First-principles data

compound	symmetry	system	lab value	method	remark	result
wurtzite CdTe	P63mc	-	CdTe (F-43m): highest zone-centre phonon = 141 cm⁻¹ (Raman scattering)	DFT (PBEsol)	without LO-TO splitting	ω_max(Γ) 145 cm-1
AgNCO	R3m	-	-	evGW@r2SCAN	-	computed minimum vertical band gap 4.959 eV
HgAlBr4	P-1, #2	-	-	r2SCAN+D3(BJ)	-	V/N 31.1 Å^3/atom
La3CdO4	Pm-3m, #221	-	-	LDA (VWN)	-	electronic density of states near the Fermi level (within about 0.4 eV) 0.372 states/eV per atom
Pb3ZnSSe3	Cm, #8	in the Pb3CdSSe3 lattice	-	r2SCAN meta-GGA	-	shear modulus (VRH average) 15.47 GPa; VRH-averaged elastic modulus E 36.97 GPa; ν_VRH 0.195; polycrystalline longitudinal sound velocity 2.362 km/s; shear sound speed (polycrystalline) 1.454 km/s
AgInSe2	P42/m	-0.5% uniaxial strain along [100]	unstrained AgInSe2 (I-42d): band gap = 1.2 eV (powder, optical band gap)	r2SCAN meta-GGA	-	computed minimum vertical band gap 2.887 eV
Nb3Co2NiSi3	P3m1	-	-	r2SCAN meta-GGA	-	electronic density of states near the Fermi level (within about 0.2 eV) 0.356 states/eV per atom
TiTaNbMo6	P312, #149	ε_biax = -1.5% in the (0001) plane	-	DFT (PBEsol)	-	computed E_gap 0.00 eV
PbGe4S3Te2	I4mm, #107	-	-	DFT (PBEsol)	without LO-TO splitting	ω_max(Γ) 285 cm-1
Mn2RuGaN	P4/mmm, #123	-	-	WC	-	net magnetization 0.80 μB per atom
Pb3Au2Zn2P4	P-3m1, #164	-	-	DFT-LDA	-	V/N 20.6 Å^3/atom
GeTiO4	C2, #5	in the GeSiO4 lattice	-	DFT (PBEsol)	doubtful	mean nearest-neighbour distance 1.752 Å
PtAuAg10	Cm	+1.6% uniaxial strain along [010], other dimensions held	-	r2SCAN meta-GGA	-	electronic density of states near the Fermi level (within about 0.4 eV) 0.278 states/eV per atom; E(ε) − E(0) 2.404 meV/atom; uniaxial stress σ (positive in tension) 2.782 GPa
Rb2TiWN4	I-4, #82	ε_biax = -1% in the (001) plane	-	HISS+SOC	-	average electron effective mass 0.59 mₑ
Nb3Ru4Al	R-3m	on the lattice of Nb3Ru4In	-	HSE06 hybrid DFT	-	computed E_gap 0.00 eV
YNi4SnAl2	R-3m, #166	-	-	optB88-vdW	-	electronic density of states near the Fermi level (within about 0.2 eV) 0.655 states/eV per atom